Formula & Symmetry & System & Functional & Remark & Result & measured \\
\hline
MgCdZn₂O₄ & Amm2 & - & PBE & - & mean atomic volume 14.0 A^3/atom & - \\
cubic GeTe & - & - & rev-vdW-DF2 & - & mean atomic volume 26.8 A^3/atom & volume = 27.27 Å³/atom (diffraction) \\
SrMn₂Si₂O₈ & P1 & - & PBE+U & - & total magnetic moment per atom 0.61 Bohr magnetons per atom & - \\
MoRuN2 & Cmc21 & -2% biaxial strain in the (001) plane & PBEsol & - & density of states N(E) averaged over approximately E_F ± 0.4 eV 0.529 states/eV per atom & - \\
La₃Ag₃Si₂Ge & P6̄ & +1% equibiaxial strain in (0001) & r2SCAN & - & mean atomic volume 23.4 A^3/atom & - \\
ordered ZnS₀.₈Se₀.₂ & Immm & - & PBE & doubtful & density of states N(E) averaged over approximately E_F ± 0.2 eV 0.143 states/eV per atom & - \\
GeC₅ & P3m1 & - & optB88-vdW & - & formation energy per atom 0.79 eV atom⁻¹ & - \\
ordered Si₀.₅Ge₀.₅ & R3̄m & - & PET-OMAD-S (machine-learned potential) & without LO-TO splitting & maximum zone-center phonon frequency (no LO-TO splitting) 459 cm-1 & Si0.5Ge0.5 (diamond-type random alloy, Fd-3m): highest zone-centre phonon = 490 cm⁻¹ (film, 300 K, Raman scattering) \\